CdZn2SSe2 (I-4m2) / DFT (PBEsol) / elastic constant C13 54.82 GPa / elastic constant C33 86.06 GPa / elastic constant C44 31.49 GPa / Poisson's ratio (Hill average) 0.336 / longitudinal speed of sound in a polycrystal 4.305 km/s / transverse speed of sound in a polycrystal 2.142 km/s
zinc-blende silicon carbide, biaxially strained by -2.4% in the (001) plane / DFT-LDA / energy relative to the unstrained cell 17.06 meV/atom / mean in-plane stress, positive in tension -11.64 GPa
HfPtSi (F-43m), biaxially strained by -1.2% in the (001) plane / DFT (PBEsol) / Poisson's ratio (Hill average) 0.326 / longitudinal speed of sound in a polycrystal 4.768 km/s / transverse speed of sound in a polycrystal 2.423 km/s / elastic Debye temperature 307.6 K
rock-salt scandium monosulfide / r2SCAN meta-GGA / volume 17.7 Å³ per atom; vs expt.: volume = 17.23 Å³/atom (diffraction)
Zn2SiO4 (Fd-3m) / DFT (PBEsol) / electron effective mass 0.30 electron masses
PbZnS2 (P-4m2) / HSE06 hybrid DFT / calculated band gap 1.30 eV
CsI (Fm-3m) / r2SCAN meta-GGA / calculated smallest direct gap 4.556 eV; vs expt.: CsI (CsCl type, Pm-3m): band gap = 6.1 eV
rock-salt sodium chloride (Fm-3m), biaxially strained by +0.75% in the (001) plane / optB88-vdW (remark: without LO-TO splitting) / highest zone-center phonon 182 cm⁻¹; vs expt.: NaCl (Fm-3m): highest zone-centre phonon = 164 cm⁻¹ (film, far-infrared transmission)
SbAl (Pmmn) / DFT (PBEsol) / density 5.302 g/cm³ / mean distance to the nearest neighbour 2.786 Å / lattice constant a 3.779 Å / lattice constant b 3.852 Å / lattice constant c 6.401 Å / mean distance from the Sb site to its 12 nearest neighbours 3.384 Å; vs expt.: SbAl (cubic, F-43m): density = 4.26 g/cm³ (298 K)
TiWPtCu (P4mm) / r2SCAN meta-GGA / formation energy -0.18 eV per atom
CuScO2 (copper scandium oxide) (R-3m), lattice parameters set to CuGaO2 values / DFT-LDA / calculated band gap 1.85 eV; vs expt.: unstrained CuScO2 (3-layer polytype, R-3m): optical gap = 3.88 eV (powder, UV-vis absorption spectra)
cubic BaSnO3 (Pm-3m), at 10 GPa / DFT (PBEsol) (remark: doubtful) / hole mass (harmonic mean over directions) 0.930 m_e